First-principles data

formula, symmetry, case, functional, remark, result, measured
PdCaBN(100) slab, P4/nmm, 16.8 Å film, r2SCAN+SOC, -, WF 3.14 eV, -
In2Zn2S5, R3m, "phosphorus incorporated on the sulfur sublattice (next to 1 Zn), 1 in 20", rVV10, "doubtful: the moment doesn't fit the electron count, so bands are partly filled on this k-mesh", calculated HOMO-LUMO gap 0.000 eV, -
Cu2SiS3, Fdd2, -, hybrid DFT (HSE06), -, calculated max. energy gap near E_F 2.176 eV; calculated HOMO-LUMO gap 2.176 eV, Cu2SiS3 (Cc): band gap = 2.56 eV (powder)
Hf3S4Te2, C2/m, "sheet, 2 layers", rVV10, -, cleaving energy 0.33 J/m^2, -
cubic MoC, Fm-3m, -, LAK, -, cell volume per atom 10.6 A^3/atom, -
AuAlS2, P42/m, "(101) surface, 12.5 Å film", DFT (r2SCAN), -, electron affinity (EA) 3.59 eV, -
YSeF, P6_3/mmc, -, HISS+SOC, -, "calculated direct gap E_g,dir 3.988 eV", -
SrCl4(100) slab, P-1, 5.1 Å film, PBEsol+D3(BJ), doubtful: it includes the strain energy of another functional's geometry, specific surface energy 0.25 J/m^2, -
ordered In0.5Al0.5Te, R3m, -, r2SCAN+SOC, -, calculated bandgap 0.00 eV, -
Al5S8, F-43m, -, DFT (r2SCAN), -, D(E) averaged from about 0.4 eV below to about 0.4 eV above E_F 0.401 states/eV per atom, -
MnAuZn2, I-4m2, "neutral Mn-on-Zn antisite (site 2 of 2), 32-atom cell, from the pure elements", DFT (PBEsol), -, formation enthalpy 0.84 eV, -
ordered SrHf0.75Zr0.25O3, P-1, -, DFT (r2SCAN), -, unit cell dimension a 5.775 Å; b-axis lattice constant 5.808 Å; unit-cell edge length c 8.176 Å, -
Cd5MgTe6, R3, "neutral tellurium vacancy defect (site 1 of 4), 24-atom cell", hybrid DFT (HSE06), -, calculated max. energy gap near E_F 1.688 eV; calculated HOMO-LUMO gap 1.688 eV, -
NiBiF6, R-3, "manganese incorporated on the nickel sublattice, 1 in 4", DFT (PBEsol), -, D(E) averaged from about 0.4 eV below to about 0.4 eV above E_F 0.454 states/eV per atom; degree of spin polarisation around E_F -6.61 %; max. atomic spin moment m_s 2.539 Bohr magnetons, -
SrTe2(100) slab, I4/mcm, 10.4 Å film, DFT (r2SCAN), -, "calculated direct gap E_g,dir 1.475 eV", -
NbCu3SeTe3, R3m, "chlorine incorporated on the selenium sublattice, 1 in 4", r2SCAN+D3(BJ), -, substitution energy 0.99 eV, -
Ta5Ru6Cu, Immm, "(001) surface, 6.6 Å film", rev-vdW-DF2, doubtful: it includes the strain energy of another functional's geometry, specific surface energy 2.87 J/m^2, -
B5N4P, Imm2, "oxygen incorporated on the nitrogen sublattice (site 2 of 2), 1 in 20", hybrid DFT (HSE06), -, calculated max. energy gap near E_F 1.047 eV; calculated HOMO-LUMO gap 0.000 eV, -
Pd2Pt5Mg(100) slab, I4/mmm, 3.9 Å film, hybrid DFT (HSE06), doubtful: it includes the strain energy of another functional's geometry, specific surface energy 1.92 J/m^2, -
Sn2FeNb6, P31m, "neutral tin-on-niobium antisite defect (14-fold site), 27-atom cell, from the pure elements", DFT (r2SCAN), -, formation enthalpy 0.57 eV, -
CaAu2Zn2Ga2, R-3m, "Al substituting for Zn, 1 in 8", DFT (r2SCAN), -, substitution energy -0.33 eV, -
Cu2PtRh(11-20) slab, R3m, 6.6 Å film, SOGGA, doubtful: it includes the strain energy of another functional's geometry, specific surface energy 2.38 J/m^2, -
SrAl4O7, C2/c, "Na substituting for Al (site 1 of 2), 1 in 8", r2SCAN+rVV10, -, total spin magnetic moment of the cell 2 Bohr magnetons; max. atomic spin moment m_s 0.680 Bohr magnetons, -
FeTiP(10-10) slab, P-62m, 15.3 Å film, DFT (PBEsol), -, D(E) averaged from about 0.2 eV below to about 0.2 eV above E_F 0.789 states/eV per atom; degree of spin polarisation around E_F -5.67 %; max. atomic spin moment m_s 2.012 Bohr magnetons, -
ZrSn2F8, C2/m, "two-dimensional crystal, 1 layer", rVV10, -, heat of formation -3.00 eV atom⁻¹, -
SnZnBa2(010) slab, P2_1/m, 7.2 Å film, PET-OMat-S (machine-learned potential), -, specific surface energy 0.44 J/m^2, -
Sn4AuPd2(10-11) slab, R-3m, 11.2 Å film, optPBE-vdW, doubtful: it includes the strain energy of another functional's geometry, specific surface energy 0.68 J/m^2, -
CrMoC, P3m1, -, DFT (r2SCAN), -, heat of formation 0.04 eV atom⁻¹, -
CuCo2Sc4(0001) slab, R-3m, 14.1 Å film, r2SCAN+rVV10, -, specific surface energy 1.27 J/m^2, -
Ni8Te, I4/mmm, -, DFT-LDA, -, magnetization M 0.14 μ_B/atom, -
CaH2PbO2Br2, Cm, "(010) surface, 5.8 Å film", HSEsol, -, calculated bandgap 4.14 eV, -
ordered TlCl0.6Br0.4, C2/m, -, HSE12, -, calculated max. energy gap near E_F 3.320 eV; calculated HOMO-LUMO gap 3.320 eV, -